Calculated properties

AsNi2GaO6 [R3] by MACE-MPA-0 (machine-learned potential) (remark: without LO-TO splitting) → highest-frequency Γ mode without LO–TO splitting 679 1/cm
ordered TiS0.8Se1.2 [C2/m] by LDA → density of states N(E) averaged over approximately E_F ± 0.4 eV 0.339 states/eV per atom
Pt2S2SeTe [P1], P1 order with 50% unlike pairs by rev-vdW-DF2 → enthalpy of formation -0.39 eV atom⁻¹
CaVS3 [Pnma] by HSE06 → volume per atom 19.0 Å³/atom
InBPSb [P-4m2] by PET-MAD-S 1.6 (machine-learned potential) → enthalpy of formation 0.17 eV atom⁻¹
In7Te [Fm-3m], ε_[111] = +1.6%, uniaxial by r2SCAN (remark: doubtful: the k-mesh, or the interpolation on it, may be too coarse) → volume per atom 28.0 Å³/atom
C4H8N2S2 [C2/c] by G0W0+BSE → binding energy of the first direct exciton 1.954 eV, E_X (lowest bright state) 5.163 eV, n_BSE(589 nm) 1.825
Cr2Pt9Cu [P4/mmm] by PBEsol → unit cell dimension a 3.852 Å, lattice parameter c 11.55 Å, ρ_calc 18.64 g/cc, average nearest-neighbor distance ⟨d_NN⟩ 2.707 Å
AgReO4 [I4_1cd] by MACE-MPA-0+D3(BJ) (machine-learned potential) → second-order elastic constant C44 6.73 GPa, Poisson's ratio from the Hill-averaged bulk and shear moduli 0.380, aggregate compressional wave velocity V_P 2.781 km s⁻¹, shear sound speed (polycrystalline) 1.224 km s⁻¹, Debye temperature Θ_D from the average sound velocity 157.8 K
C10H10O4S2 [P-1] by optB88-vdW → calculated minimum direct band gap 2.938 eV
Nb3Si5C6Ge2 [P3m1] by HSE06 → calculated energy band gap 0.00 eV
Zn4Sn2SeTe5 [P3m1] by HSE06 → calculated energy band gap 0.00 eV
La2NBi [P4/nmm] by AM05 (remark: doubtful: it includes the strain energy of another functional's geometry) → enthalpy of formation -1.25 eV atom⁻¹
Rb2PdPtO4 [Amm2], -1.2% (100) biaxial strain by r2SCAN → density of states N(E) averaged over approximately E_F ± 0.2 eV 0.713 states/eV per atom, total energy per atom referenced to zero strain 1.612 meV/atom, half-trace of the in-plane stress tensor (compression negative) -0.779 GPa
Mg3RuPd2Sn3 [P-62m] by PET-OMAD-S (machine-learned potential) → volume per atom 18.1 Å³/atom
epsilon-Bi2O3, ε_[100] = +2%, uniaxial by r2SCAN → calculated energy band gap 2.64 eV [experiment: unstrained Bi2O3 (α): band gap = 2.85 eV (indirect)]
Li2MnSiSe4 [I-4] by r2SCAN → ρ_calc 3.652 g/cc, average nearest-neighbor distance ⟨d_NN⟩ 2.385 Å, unit cell dimension a 5.875 Å, lattice parameter c 10.87 Å, mean bond length between the Li site and its 4 nearest neighbours 2.570 Å
CaZnBiSb [I4/mmm], -0.5% (100) biaxial strain by LDA → calculated energy band gap 0.00 eV
Fe2ZnAl [I4/mmm], spin-unpolarized by HSE12 → density of states N(E) averaged over approximately E_F ± 0.4 eV 0.405 states/eV per atom
C2H7N3S2 [P-1] by r²SCAN+D3(BJ) → enthalpy of formation -0.03 eV atom⁻¹
NbCo [P2/m] by RPA@r²SCAN → enthalpy of formation -0.02 eV atom⁻¹
Ca3Au2Hg2Sb4 [P-3m1] by MACE-MPA-0 (machine-learned potential) → second-order elastic constant C44 1.20 GPa, Poisson's ratio from the Hill-averaged bulk and shear moduli 0.416
CoMgIn3 [Pm-3m] by AM05 → density of states N(E) averaged over approximately E_F ± 0.2 eV 0.546 states/eV per atom
Ti4CoCu3 [I4mm] by EAM (force field) → volume per atom 14.7 Å³/atom
FePt3Cd2 [P4/mmm] by HSE06 → min. optical phonon freq. at Γ (imag. as negative) 52.71 1/cm
TaTi6 [I4/mmm] by PBEsol → volume per atom 16.7 Å³/atom
orthorhombic SiSe2 [Ibam] by LDA (remark: doubtful: it relaxed to a cell whose proportions differ from the given one's by over 8%) → volume per atom 25.7 Å³/atom [experiment: volume = 28.28 Å³/atom (diffraction)]
SrBr2 [R-3m] by HSE06+D3 → calculated minimum direct band gap 5.557 eV, Hill-averaged shear modulus G_H 5.86 GPa, Hill Young's modulus E_H 15.00 GPa, second-order elastic constant C11 31.82 GPa, second-order elastic constant C12 10.07 GPa, second-order elastic constant C13 7.01 GPa
Ba3GeO [Pm-3m] by SevenNet-0 (machine-learned potential) → enthalpy of formation -1.33 eV atom⁻¹
ScMnNS [P4/mmm] by PBEsol → density of states N(E) averaged over approximately E_F ± 0.2 eV 0.406 states/eV per atom, mean Fermi speed 5.485 10⁵ m/s, degree of spin polarisation around E_F -28.31 %, Hill-averaged shear modulus G_H 86.11 GPa, Hill Young's modulus E_H 209.6 GPa, second-order elastic constant C11 290.6 GPa
Hf3N2 [R-3c] by PBEsol → enthalpy of formation -1.63 eV atom⁻¹
RuCu3Co5 [I-4m2] by r2SCAN → enthalpy of formation 0.67 eV atom⁻¹